Simulation summary

PBEsol predicts that CaLaIrCu [Amm2, No. 38] has a cell volume per atom of 22.7 Å³/atom. r2SCANh predicts that rhombohedral InSe has a computed lowest direct band-gap energy E_dir of 1.246 eV. Experiment gives it a smallest direct gap of 1.35 eV (rhombohedral). PET-OMAD-S (machine-learned potential) predicts that BeSe [P4₂/mnm, No. 136] has a C44 of 44.31 GPa, a Poisson's ratio (Voigt–Reuss–Hill average) of 0.273, a polycrystalline P-wave velocity of 5.527 km/s, a S-wave velocity of the polycrystalline material of 3.089 km/s and a ΘD (elastic) of 392.8 K. AM05 predicts that rock-salt SnTe [Fm-3m] (-2.25% uniaxial strain along [001]) (remark: without LO-TO splitting) has a highest-frequency Γ mode without LO–TO splitting of 53 cm^-1. Experimentally, unstrained SnTe (rock salt, Fm-3m) has a zone-centre TO phonon of 3.2 meV (4 K). PBEsol gives B₂AsSb [P4̄m2, No. 115] (uniaxial strain ∥ [001]: -0.75%) a strain-induced change in total energy of 0.565 meV per atom and an applied uniaxial stress (σ > 0 for tension) of -1.494 GPa. PET-OMAD-S (machine-learned potential) gives damiaoite (PtIn₂) ((111)-plane biaxial strain: +1.2%) a cell volume per atom of 21.8 Å³/atom. As measured, unstrained PtIn2 (Fm-3m) has a volume of 21.37 Å³/atom (diffraction). r2SCAN gives anticotunnite Li₂O (uniaxial strain ∥ [010]: +1%) a distance from oxygen to the furthest atom in its first coordination sphere of 2.080 Å and an average lateral strain of -0.127 %. PET-OMat-S (machine-learned potential) gives TiMo₄ [R3̄m, No. 166] a cell volume per atom of 15.7 Å³/atom.